Simulation summary

When Ca₄Pt₄SiGe₃ (R3) is calculated with GGA-PBEsol, the V/N is 21.8 A^3/atom.
We ran r²SCAN on Ru substituting for Si in beta-Sr2SiO4 (P21/c) (1 in 4) and found that its computed max. energy gap near E_F is 1.894 eV and its computed gap between the highest occupied and lowest unoccupied levels is 1.173 eV.
When a (100) surface slab of YMnFeGe₂ (about 8 Å thick, with Cr for the outermost Mn) is calculated with HSE06, the computed band gap is 0.00 eV.
When CaO₃(010) surface (Aea2) (9.1 Å film) is calculated with r²SCAN, the EA is 2.32 eV.
We ran PET-MAD-S 1.6 (machine-learned potential) on AgGeSiP3 (Cm) and found that its B_0 is 76 GPa.
We ran GGA-PBEsol on a neutral N vacancy in Y4N2S2Se (C2/m) (27-atom cell) and found that its computed max. energy gap near E_F is 1.215 eV and its computed gap between the highest occupied and lowest unoccupied levels is 0.000 eV.
We ran r²SCAN on BaMg₃Ga₂(100) surface (C2/m) (7.7 Å film) and found that its computed band gap is 0.00 eV.
We ran GGA-PBEsol on ilmenite-type zinc metasilicate(11-20) surface (R-3) (7.1 Å film) and found that its computed lowest direct band-gap energy E_dir is 2.961 eV.
When aluminum-site tin (next to 2 P and 2 Sb) in Al₃PAsSb (C222₁) (1 in 12) is calculated with PET-MAD-S 1.6 (machine-learned potential), the ΔE_sub is 1.02 eV.
When nitrogen-site hydrogen in WC-type tantalum nitride (5.56% H) is calculated with rev-vdW-DF2, the N(E) within ~0.4 eV of E_F is 0.220 states/eV per atom.
We ran HSE06 on a neutral Si vacancy (site 2 of 3) in Si (C2/m) (54-atom cell, from the pure elements) (remark: doubtful: it includes the strain energy of another functional's geometry) and found that its E_f is 4.22 eV.
We ran GGA-PBEsol on a neutral indium vacancy defect (site 2 of 3) in CsIn₅S₈ (C2/m) (28-atom cell) (remark: doubtful) and found that its cell spin magnetic moment is 0.333 μ_B and its largest single-site spin moment (m_max) is 0.117 μ_B.
When magnesium-site cobalt in wolframite-type magnesium tungstate (P2/c) (1 in 8) is calculated with PBE0, the computed max. energy gap near E_F is 4.839 eV, the computed gap between the highest occupied and lowest unoccupied levels is 4.839 eV, the cell spin magnetic moment is 3 μ_B and the largest single-site spin moment (m_max) is 2.705 μ_B. When undoped MgWO4 (wolframite, monoclinic, P2/c) is measured, the band gap is 4.06 eV.
We ran r2SCAN+rVV10 on tantalum-site gold in tantalum disulfide (R-3m) (1 in 8) and found that its N(E) within ~0.4 eV of E_F is 0.439 states/eV per atom.
When Sr₅Ta₄O₁₅ (P-3m1) is calculated with SevenNet-l3i5 (machine-learned potential), the ΔH_f is -3.03 eV/atom.
We ran GGA-PBEsol on a neutral titanium vacancy defect in MnTi₂O₄ (I4₁/amd) (28-atom cell) and found that its average displacement of first-nearest-neighbor atoms away from the defect site is 0.176 angstrom and its greatest distance moved by any host atom is 0.250 angstrom.